crystal; symmetry; system; measured; theory; remark; result
triclinic Ti₇SnO₁₆; P1; -; -; r2SCANh; -; "calculated Eg^dir 3.78 eV; calculated SOC-corrected band gap 3.77 eV; mass density 4.52 g cm⁻³; energy above the convex hull of competing phases 24 meV atom⁻¹"
hexagonal HfMnGe; P-62m; neutral manganese vacancy; -; r2SCAN; -; change in net magnetic moment per vacancy -2.93 Bohr magnetons
C4H10ONBr; P21/c; -; -; HSE06; -; calculated band-gap energy 6.19 eV
tetragonal Ba₃In₂O₆; I4/mmm; -; -; an optimally tuned hybrid (PBE-based, with a spin-orbit correction); -; calculated band gap indirectness (E_dir − Eg) from the optimally tuned hybrid 0.70 eV
monoclinic Sn₃O₄; P2₁/c; -; -; QSGW; -; Eg^dir (QSGW) 3.83 eV
RbSnTe3; P-1; -; -; r2SCAN+rVV10; -; "mass density 4.87 g cm⁻³; energy above the convex hull of competing phases 37 meV atom⁻¹; E_coh per atom 2.91 eV/atom"
pyrochlore Bi2Sn2O7; Fd-3m; -; Bi2Sn2O7 (phase not stated): optical gap = 2.75 eV (Tauc plot, hydrothermal powder, UV-vis diffuse reflectance); HSE06; -; calculated band-gap energy 3.84 eV
monoclinic MgCd₂Te₃; Cc; cadmium self-interstitial; -; r2SCAN+rVV10, against HSE06's band edges; -; "depth of the donor charge transition level from the CBM 0.65 eV; deepest defect energy level (above the VBM or below the CBM, whichever is closer) 0.76 eV"
trigonal SrGaSnH; P3m1; -; -; r2SCAN+rVV10; -; "mass density 5.30 g cm⁻³; energy above the convex hull of competing phases -10 meV atom⁻¹; E_coh per atom 3.27 eV/atom"
cubic Laves phase MgCu₂(311) slab; -; -; -; r2SCAN; -; r2SCAN molecular adsorption energy of H₂O -0.81 eV
monoclinic La₈Zn₇GeC₈; Cm; -; -; r2SCAN; the magnetic order is undecided; magnetization M 0.03 μB/atom
olivine-type CaMgGeO₄; -; -; -; r2SCAN+rVV10; -; "elongation ratio of the Wulff shape 1.01; flatness of the equilibrium crystal shape 1.24; percentage area of the main crystallographic form in the equilibrium habit 33 %; Wulff-averaged surface energy 1.34 J/m²; formation energy E_f of 5 nm NPs -2.595 eV/atom; particle sphericity from the Wulff construction 0.928"
orthorhombic Ba₂VN₃; Cmce; -; -; r2SCAN; -; volume 18.5 Å^3/atom
rhombohedral ZnAlAsS; R3m; -; -; r2SCAN; -; E_f -0.80 eV/atom
orthorhombic CdZn₂Te₃; Imm2; -; -; r2SCAN+rVV10; -; calculated Eg^dir 1.52 eV
tetragonal ZrFe₅Si₃; P4/mmm; -; -; r2SCAN; -; magnetization M 0.00 μB/atom
orthorhombic Hf₃Zr₆N(110) slab; Cmc2₁; -; -; r2SCAN; -; γ_surf 1.87 J/m²
tetragonal VNi₄Zn₃; I4/mmm; -; -; r2SCAN; -; E_f -0.16 eV/atom
NiAs-type PtBi(20-21) slab; -; -; -; r2SCAN+rVV10; -; WF 4.48 eV
tetragonal MgPdZn₂; I4/mmm; -; -; r2SCAN; -; "mass density 7.35 g cm⁻³; energy above the convex hull of competing phases 19 meV atom⁻¹; E_coh per atom 2.62 eV/atom; DOS at EF 0.20 per eV per atom"
BaPt5; P6/mmm; -; -; HSE06; -; volume 19.2 Å^3/atom
tetragonal LaAl₁₁(210) slab; I4₁/amd; -; -; r2SCAN; -; γ_surf 0.92 J/m²
gugiaite (Ca₂BeSi₂O₇); -; -; -; r2SCAN; -; E_f -3.24 eV/atom
α-Cr₂O₃; -; -; volume = 9.64 Å³/atom (298 K, diffraction); r2SCAN+U; -; volume 9.7 Å^3/atom